{"compound": "NaCaP", "space_group": "P-62m", "method": "r²SCAN+rVV10", "calculated lowest direct bandgap [eV]": 1.03}
{"compound": "Mg3InSb3", "space_group": "P2/m", "method": "DFT (r2SCAN)", "calculated lowest direct bandgap [eV]": 0.52}
{"compound": "AgTaO3", "space_group": "P4/mbm", "observed": "AgTaO3 (perovskite type): density = 9.244 g/cm³ (X-ray cell volume)", "method": "hybrid DFT (HSE06)", "calculated lowest direct bandgap [eV]": 3.33, "ρ_calc [g/cm³]": 9.17, "formation energy ΔEcp relative to the most competing phases [meV atom⁻¹]": 11}
{"compound": "Zn2P2Se6", "space_group": "R-3", "method": "hybrid DFT (HSE06)", "calculated lowest direct bandgap [eV]": 2.39}
{"compound": "Pr3CBr5", "space_group": "P-1", "method": "hybrid DFT (HSE06)", "remark": "4f levels left out", "calculated lowest direct bandgap [eV]": 0.93}
{"compound": "TlGa3O6", "space_group": "Cm", "method": "hybrid DFT (HSE06)", "calculated lowest direct bandgap [eV]": 2.67, "ρ_calc [g/cm³]": 7.17, "formation energy ΔEcp relative to the most competing phases [meV atom⁻¹]": 56}
{"compound": "Cu2ZnI2Cl4", "space_group": "P2", "method": "hybrid DFT (HSE06)", "calculated lowest direct bandgap [eV]": 0.58}
{"compound": "Ba5Te4I6", "space_group": "P4/n", "method": "hybrid DFT (HSE06)", "calculated lowest direct bandgap [eV]": 1.06}
{"compound": "NaInTeSe", "space_group": "I212121", "method": "hybrid DFT (HSE06)", "calculated lowest direct bandgap [eV]": 2.22}
{"compound": "Rb2KSbCl6", "space_group": "Fm-3m", "method": "hybrid DFT (HSE06)", "calculated lowest direct bandgap [eV]": 4.20}
{"compound": "TlGa2Cl7", "space_group": "C2", "method": "hybrid DFT (HSE06)", "calculated lowest direct bandgap [eV]": 5.74}
{"compound": "NaAlI4", "space_group": "I41/a", "method": "r²SCAN+rVV10", "calculated lowest direct bandgap [eV]": 3.63}
{"compound": "Cs3P11", "space_group": "R32", "method": "hybrid DFT (HSE06)", "calculated lowest direct bandgap [eV]": 2.66}
{"compound": "Mg2GePCl5", "space_group": "P3m1", "method": "hybrid DFT (HSE06)", "calculated lowest direct bandgap [eV]": 3.49}
{"compound": "Ba2Cd(BO3)2", "space_group": "C2/m", "method": "hybrid DFT (HSE06)", "calculated lowest direct bandgap [eV]": 5.04}
{"compound": "orthorhombic PdS2", "method": "hybrid DFT (HSE06)", "calculated lowest direct bandgap [eV]": 1.73}
{"compound": "LuZnGaC2", "space_group": "P3m1", "method": "r²SCAN+D4", "calculated lowest direct bandgap [eV]": 1.43}
{"compound": "Cs3NbO4", "space_group": "I-42m", "system": "spin polarisation off", "method": "DFT (r2SCAN)", "calculated lowest direct bandgap [eV]": 4.12}
{"compound": "KLiCoH5", "space_group": "Amm2", "method": "hybrid DFT (HSE06)", "calculated lowest direct bandgap [eV]": 3.25}
{"compound": "TaO2F", "space_group": "P4/mmm", "observed": "TaO2F (perovskite-type with empty A site, Pm-3m): band gap = 4.1 eV (powder, diffuse reflectance)", "method": "hybrid DFT (HSE06)", "calculated lowest direct bandgap [eV]": 4.08}
{"compound": "BiCl2F", "space_group": "Pnma", "method": "hybrid DFT (HSE06)", "calculated lowest direct bandgap [eV]": 4.22}
{"compound": "Bi2CdS4", "space_group": "Fd-3m", "method": "hybrid DFT (HSE06)", "calculated lowest direct bandgap [eV]": 2.45, "calculated band gap with SOC [eV]": 1.37}
{"compound": "HfSeI2", "space_group": "Pnma", "method": "hybrid DFT (HSE06)", "calculated lowest direct bandgap [eV]": 1.81}
{"compound": "LiGa2AsSe2", "space_group": "I-4m2", "method": "hybrid DFT (HSE06)", "calculated lowest direct bandgap [eV]": 1.76, "ρ_calc [g/cm³]": 4.53, "formation energy ΔEcp relative to the most competing phases [meV atom⁻¹]": 16}